DFT results

Al4S4TeSe (space group Cm), -4.5% biaxial strain in the (100) plane
functional: r2SCAN+D3(BJ)
remark: doubtful
lattice parameter along the a axis: 21.62 Å

trigonal ZnSe (zinc selenide) (space group #156), +2% isotropic strain within the (0001) plane
functional: DFT-r2SCAN
lattice parameter along the a axis: 4.083 Å
cell parameter along the c axis: 25.92 Å
volumetric mass density: 5.125 g cm⁻³
average distance from each atom to its closest neighbor: 2.460 Å
d_min(Se–first shell): 2.457 Å
maximum distance from Se to its first-shell neighbors: 2.484 Å
measured: unstrained ZnSe (F-43m): density 5.27 g/cm³ (Irtran 4)

monoclinic Si2S3O (space group #5)
functional: DFT-HSE06
lattice parameter along the a axis: 9.647 Å
b lattice parameter: 5.703 Å
cell parameter along the c axis: 5.264 Å
volumetric mass density: 2.234 g cm⁻³
average distance from each atom to its closest neighbor: 1.878 Å
lattice angle β of the conventional cell: 120.2 degrees

β-aluminum titanate, uniaxially strained by +1.2% along [010]
functional: DFT-r2SCAN
lattice parameter along the a axis: 3.577 Å
b lattice parameter: 9.459 Å
cell parameter along the c axis: 9.660 Å
volumetric mass density: 3.695 g cm⁻³
average distance from each atom to its closest neighbor: 1.854 Å
d_min(O–first shell): 1.837 Å
measured: Al2TiO5 (pseudobrookite, Cmcm): a = 3.6 Å (Cmcm setting, single-crystal X-ray diffraction, on the paper's own axes); unstrained Al2TiO5 (orthorhombic, Cmcm): density 3.67 g/cm³ (298 K)

GdAlO3 (space group R-3c)
functional: DFT-PBEsol
lattice parameter along the a axis: 5.284 Å
cell parameter along the c axis: 12.70 Å
volumetric mass density: 7.538 g cm⁻³
average distance from each atom to its closest neighbor: 1.969 Å
measured: GdAlO3 (perovskite, Pnma): density 7.44 g/cm³ (from unit-cell volume)

A15 Nb3In, at p = 12 GPa
functional: DFT-r2SCAN
lattice parameter along the a axis: 5.195 Å
volumetric mass density: 9.324 g cm⁻³
average distance from each atom to its closest neighbor: 2.674 Å
d_min(In–first shell): 2.904 Å
maximum distance from In to its first-shell neighbors: 2.904 Å
ΔV/V: -6.345 %
measured: Nb3In (Pm-3n) at ambient pressure: a = 5.303 Å (experimental column of Table I)

orthorhombic strontium zinc oxide Sr2ZnO3 (space group #62)
functional: DFT-HSE06
lattice parameter along the a axis: 7.242 Å
b lattice parameter: 3.479 Å
cell parameter along the c axis: 13.94 Å
volumetric mass density: 5.459 g cm⁻³
average distance from each atom to its closest neighbor: 2.165 Å

hexagonal indium antimonide In2Sb (space group #194)
functional: DFT-r2SCAN
lattice parameter along the a axis: 5.375 Å
cell parameter along the c axis: 6.530 Å
volumetric mass density: 7.143 g cm⁻³
average distance from each atom to its closest neighbor: 3.157 Å
average distance from In to its 11 nearest neighbors: 3.408 Å

cubic Mg-Sc-Ir compound MgSc2Ir (space group #225)
functional: DFT-r2SCAN
lattice parameter along the a axis: 6.667 Å
volumetric mass density: 6.867 g cm⁻³
average distance from each atom to its closest neighbor: 2.887 Å

TiPt2Ge3 (space group Pm)
functional: DFT-r2SCAN
remark: doubtful: two programs disagree under PBEsol
lattice parameter along the a axis: 4.930 Å
cell parameter along the c axis: 5.964 Å

orthorhombic cesium rubidium silver antimonide CsRbAgSb (space group #40), -1.5% isotropic strain within the (001) plane
functional: DFT-r2SCAN
lattice parameter along the a axis: 6.620 Å
b lattice parameter: 8.359 Å
cell parameter along the c axis: 11.44 Å
volumetric mass density: 4.699 g cm⁻³
average distance from each atom to its closest neighbor: 3.256 Å
d_min(Ag–first shell): 2.688 Å

tetragonal NaLi2BrI2 (space group #139)
functional: DFT-r2SCAN
lattice parameter along the a axis: 4.219 Å
cell parameter along the c axis: 18.28 Å
volumetric mass density: 3.783 g cm⁻³
average distance from each atom to its closest neighbor: 2.912 Å
average distance from Na to its 6 nearest neighbors: 3.015 Å
average distance from Li to its 6 nearest neighbors: 3.005 Å

orthorhombic CaMn2NAs (space group #63)
functional: DFT-PBEsol
lattice parameter along the a axis: 3.675 Å
b lattice parameter: 10.63 Å
cell parameter along the c axis: 7.029 Å
volumetric mass density: 5.777 g cm⁻³
average distance from each atom to its closest neighbor: 2.060 Å

baddeleyite-type titanium dioxide, -1.5% isotropic strain within the (001) plane
functional: DFT-PBEsol
lattice parameter along the a axis: 4.708 Å
b lattice parameter: 4.788 Å
cell parameter along the c axis: 5.051 Å
volumetric mass density: 4.720 g cm⁻³
average distance from each atom to its closest neighbor: 1.891 Å
d_min(O–first shell): 1.846 Å
measured: unstrained TiO2 (akaogiite, P21/c): density 4.72 g/cm³

hexagonal Mg-Y compound Mg2Y (space group #191)
functional: DFT-PBEsol
lattice parameter along the a axis: 5.184 Å
cell parameter along the c axis: 3.273 Å
volumetric mass density: 2.997 g cm⁻³
average distance from each atom to its closest neighbor: 3.087 Å

CsZnAs (space group C2/m)
functional: DFT-r2SCAN
lattice parameter along the a axis: 14.54 Å
b lattice parameter: 4.198 Å
cell parameter along the c axis: 6.758 Å
volumetric mass density: 4.564 g cm⁻³
average distance from each atom to its closest neighbor: 2.852 Å
lattice angle β of the conventional cell: 105.4 degrees